| formula | symmetry | system | functional | result | lab value |
|---|---|---|---|---|---|
| Co₄Au | I4/m | in the ferromagnetic phase | DFT (LDA) | cell volume per atom 11.4 Å^3/atom | - |
| Ti₃Rh₆SnPb₂ | Immm | - | MACE-MPA-0 (machine-learned potential) | E_f -0.54 eV per atom | - |
| Hg4STe3 | P-43m | - | DFT-PBEsol | lowest optical phonon frequency at Γ (imaginary shown as negative) 13.00 cm⁻¹ | - |
| ScZr₄TiPb₄ | P4/m | - | DFT-HSE06 | cell volume per atom 23.3 Å^3/atom | - |
| CoAg | R-3m | at 8 GPa | DFT-r2SCAN | cell volume per atom 13.7 Å^3/atom | - |
| LuPt₂Al | Fm-3m | constrained to the ScPt₂Al lattice | r2SCAN+SOC | density of states within about 0.2 eV of the Fermi energy 0.390 states/eV per atom; mean Fermi speed 7.994 10⁵ m/s | - |
| LuOH | F-43m | - | DFT-r2SCAN | elastic stiffness c44 68.63 GPa; Hill-averaged Poisson ratio 0.269; polycrystalline longitudinal sound velocity 5.210 km s⁻¹; v_t (polycrystal) 2.928 km s⁻¹; Debye temperature from elastic constants 430.6 K | - |
| Rb₃TcH₆ | Fm-3m | - | AM05 | polycrystalline longitudinal sound velocity 3.417 km s⁻¹; v_t (polycrystal) 1.981 km s⁻¹; Debye temperature from elastic constants 251.3 K | - |
| YInHf₂O₇ | Imma | - | DFT-HSE06 | cell volume per atom 12.7 Å^3/atom | - |
| caesium tribromide | R-3m | - | DFT (LDA) | computed lowest direct bandgap 2.425 eV | - |
| NbMoSeTe₃ | P-6m2 | - | DFT (LDA) | computed band gap 0.00 eV | - |
| Zr2RuPt3Si4 | P-4m2 | - | DFT-PBEsol | cell volume per atom 15.8 Å^3/atom | - |
| Ti6CrNi5 | Cmmm | - | DFT-PBEsol | cell volume per atom 13.1 Å^3/atom | - |
| RbAgCu2H4 | F-43m | - | DFT-HSE06 | E_f 0.21 eV per atom | - |
| YSc₂Se₃ | P-3m1 | - | MACE-MPA-0 (machine-learned potential) | elastic stiffness c44 59.77 GPa; Hill-averaged Poisson ratio 0.282; polycrystalline longitudinal sound velocity 4.756 km s⁻¹; v_t (polycrystal) 2.622 km s⁻¹; Debye temperature from elastic constants 312.1 K | - |
| C₁₆H₂₂Br₆F₂Sb₂Sn | P-1 | - | r2SCAN+D3(BJ) | arithmetic mean of the Voigt and Reuss shear moduli 3.98 GPa; VRH-averaged elastic modulus E 10.42 GPa; Hill-averaged Poisson ratio 0.309 | - |
| RhAs | Pnma | - | MGGAC | computed band gap 0.00 eV | band gap 0 eV (B31, a metal, no gap) |
| Sn₂GeTe₆ | P-3m1 | - | DFT (LDA) | cell volume per atom 28.2 Å^3/atom | - |
| γ′-tetracobalt nitride | - | - | DFT-r2SCAN | elastic stiffness c44 40.23 GPa; maximum spin magnetic moment on a single atom 2.087 μ_B; Hill-averaged Poisson ratio 0.363; polycrystalline longitudinal sound velocity 6.317 km s⁻¹; v_t (polycrystal) 2.933 km s⁻¹; Debye temperature from elastic constants 453.5 K | Co4N (Pm-3m): ordered moment 1.48 μB (film, for Co, 300 K, XMCD) |
| Ag₂HgGeS₂Se₂ | Fmm2 | - | DFT-r2SCAN | cell volume per atom 24.8 Å^3/atom | - |
| D019 WIr3 | P63/mmc | +1.6% biaxial strain in the (11-20) plane | MACE-MPA-0 (machine-learned potential) | strain energy per atom 18.79 meV per atom; average of the two in-plane principal stresses (tension taken as positive) 12.47 GPa | - |
| Hf₂Ta₆SiGe₃ | C2 | - | LDA (VWN) | computed band gap 0.00 eV | - |
| RhCo₅ | P-62m | - | r2SCAN+rVV10 | density of states within about 0.2 eV of the Fermi energy 0.740 states/eV per atom; DOS spin polarization near E_F -70.57 %; maximum spin magnetic moment on a single atom 1.932 μ_B; μ_orb of the most magnetic element 0.093 μ_B | - |
| ErZrBi | P4/nmm | - | LDA (VWN) | DOS spin polarization near E_F -88.82 %; maximum spin magnetic moment on a single atom 2.344 μ_B | - |
| Ti₃SiO | Pm-3m | - | AM05 | computed band gap 0.00 eV | - |
| Rh₃NiGa₂ | P-3m1 | -2% [1-100] uniaxial strain | MACE-MPA-0 (machine-learned potential) | cell volume per atom 13.5 Å^3/atom | - |
| SrCuTeF | P4/nmm | - | SevenNet-0 (machine-learned potential) | cell volume per atom 21.2 Å^3/atom | - |
| MgAlNO | Pmc2₁ | - | DFT-PBEsol | conduction-band effective mass 0.29 m_e | - |
| WMoPAs₃ | Cm | - | DFT-HSE06 | density of states within about 0.2 eV of the Fermi energy 0.153 states/eV per atom | - |
| Pt₄Cd₂InGa | P4/mmm | - | DFT-PBEsol | E_f -0.43 eV per atom | - |
| CaPt6B2 | P6/mmm | - | DFT-PBEsol | cell volume per atom 16.1 Å^3/atom | - |
| Ga₅Sb₂AsTe₃ | Pmm2 | - | PET-OMAD-S (machine-learned potential) | E_f -0.22 eV per atom | - |